ytterbia in #164; the Hubbard-I limit (on PBEsol, with multiplets scaled to measurement); valence-band-to-4f charge-transfer energy 4.1 eV; rare-earth valence (Hubbard-I) 3